Computed values

CuI containing 10^15.1 Li atoms/cm³, grown at 200 °C and anion richness 1 (0 = anion-poor, 1 = anion-rich)
functional: HSE (33% exact exchange) defect energies in mass action
log10 of the p-type carrier density in 1/cm³: 20.66
thermodynamic supersaturation: -0.487 eV

tetragonal RuNiNdAs$_{2}$ (No. 129)
functional: DFT (r2SCAN)
remark: 4f moments left out
magnetic moment: 0.00 μB/atom

beryllium-doped GaAs with a dopant concentration of 10^20.55 cm⁻³, annealed at 550 °C after growth at 950 °C, an anion share of 0.75 and a hydrogen partial pressure of 10^−1 bar
functional: VASP (PBEsol with hybrid band edges)
log10 of the p-type carrier density in 1/cm³: 20.32
acceptor ionization energy E$_{A}$: 0.0202 eV
thermodynamic supersaturation: 0.0370 eV

WSe2: monolayer WSe2 with 2 O and 1 H added, and 1 Se removed, structure db9fe0
functional: our DFT code (PBEsol)
ΔE vs. initial structure: -0.28 eV

Os2TaAl (Fm-3m)
functional: DFT (r2SCAN)
E$_{f}$: -0.65 eV atom⁻¹

orthorhombic SiNF (No. 29)
functional: r²SCAN+rVV10
hole self-trapping energy: 0.47 eV
hole polaron level above the VBM: 1.59 eV
hole polaron hopping barrier: 0.19 eV

tetragonal BeTa$_{2}$(211) (No. 140)
functional: DFT (r2SCAN)
workfunction: 4.53 eV

Ag Σ11(113) with Y
functional: VASP (PBEsol)
grain boundary energy: 0.198 J/m2
work of separation W$_{sep}$: 2.11 J/m2
segregation energy ΔE$_{seg}$ for the least favourably bound solute atom: -0.136 eV
dilation perpendicular to the boundary plane: 0.692 Å

Pr2Y2O4S3 (Amm2)
functional: DFT (r2SCAN)
E$_{f}$: -3.09 eV atom⁻¹

10^19.15 cm⁻³ Ga-doped Si after growth at 700 °C in 10^−3.5 bar of hydrogen followed by an anneal at 400 °C
functional: our DFT code (r²SCAN)
remark: in holes, at the solubility limit
base-10 logarithm of the doping limit per cm³: 19.67

TlBePS4 (I-4)
functional: r²SCAN+rVV10
volumetric mass density: 3.95 g/cm3
formation energy with respect to competing phases: 13 meV/atom
cohesive energy per atom: 3.80 eV atom⁻¹

HfO2: monoclinic HfO2 with 1 Ag, 2 N and 1 H added, and 3 O removed, structure fecc79
functional: our DFT code (PBEsol)
ΔE vs. initial structure: -0.37 eV

TiN on nitride planes Al·Al·Al·Al·Al·Al·Al·Al·Al·Al·Al·Ga·Ga·Ga on GaN at −1% strain, In in channel plane 2
functional: our DFT code (LDA)
remark: planes in order from the GaN
sheet carrier density: 24.6 10¹²/cm²
minimum nitride-plane buckling Δz$_{min}$: 0.56 Å
two-dimensional electron gas (2DEG) depth: 3.44 Å
subband splitting ΔE: 0.951 eV

SnS, doped with 10^17.6 cm⁻³ Na, grown at 250 °C with anion share 1
functional: HSE (33% exact exchange) defect energies in mass action
remark: an upper limit
common logarithm of the compensating charge per cubic centimetre: 12

Ca3SiO5 (P4/ncc)
functional: hybrid DFT (HSE06)
calculated minimum direct energy gap: 5.71 eV

beta-MgCl2 (P-3m1)
functional: r²SCAN+rVV10
E$_{f}$: -2.23 eV atom⁻¹
experiment: MgCl2 (R-3m): formation enthalpy = -641.7 kJ/mol (298 K, reviewed thermochemical data)

rhombohedral IrBO$_{3}$ (No. 167), start: r²SCAN
functional: G0W0@r²SCAN
G0W0-corrected r2SCAN minimum direct band gap: 3.48 eV
minimum direct gap minus fundamental gap from G0W0 on top of r2SCAN: 0.00 eV

orthorhombic TlVO$_{5}$Te (No. 33)
functional: DD-r²SCANH with spin-orbit coupling
calculated energy band gap: 4.04 eV

Ac2IF5 (P-3m1)
functional: r²SCAN+rVV10
hole self-trapping energy: 0.49 eV
hole polaron level above the VBM: 1.60 eV

NaMgF3 (Pnma)
functional: DFT (r2SCAN)
magnetic moment: 0.00 μB/atom

orthorhombic Bi$_{2}$O$_{2}$S (No. 58), start: r²SCAN
functional: GW (G0W0@r²SCAN)
calculated energy band gap: 1.66 eV

LaCoO3 (P21/m), element: O, temperature: 1200, vacancies: 2
functional: PET-MAD, by classical dynamics
remark: perhaps an upper limit
base-10 logarithm of the oxygen tracer diffusivity D* (or its upper bound) at 1200 K and 2% vacancies on the O sublattice, by MD using a universal MLIP: -6.53 cm²/s

orthorhombic BiBaO$_{2}$I (No. 63)
functional: DFT (r2SCAN)
magnetic moment: 0.00 μB/atom

negatively charged NV center in diamond with back-site germanium at a strain of (−0.5%, −0.5%, −0.5%)
functional: r²SCAN energies of spin-polarised determinants
energy of the S = 0 state relative to the S = 1 state: 0.21 eV

Sr2SCl2 (P-3m1)
functional: GW (G0W0@r²SCAN)
calculated energy band gap: 6.14 eV

rhombohedral RhYO$_{3}$ (No. 167)
functional: DFT (r2SCAN)
magnetic moment: 0.00 μB/atom

tetragonal Mo$_{3}$NbBa$_{2}$P$_{4}$(001) (No. 132)
functional: DFT (PBE)
workfunction: 1.52 eV

monoclinic LuNaO$_{2}$ (No. 12)
functional: DFT (PBEsol)
E$_{f}$: -2.85 eV atom⁻¹

MoS2: monolayer MoS2 with 3 Mo removed, structure a89f1d
functional: our DFT code (PBEsol)
ΔE vs. initial structure: -0.14 eV

rhombohedral IrCuK$_{2}$Cl$_{6}$ (No. 148)
functional: rev-vdW-DF2
E$_{f}$: -1.20 eV atom⁻¹

trigonal SnTi$_{2}$Ba$_{3}$O$_{9}$ (No. 164)
functional: hybrid DFT (HSE06)
calculated minimum direct energy gap: 4.16 eV

4H-SiC:Al ([Al] = 10^17 cm⁻³, growth temperature 1550 °C, anion share 0.8)
functional: VASP (PBEsol with hybrid band edges)
log10 of the p-type carrier density in 1/cm³: 15.26
base-10 logarithm of the equilibrium solubility in cm⁻³: 19.31
thermodynamic supersaturation: -1.45 eV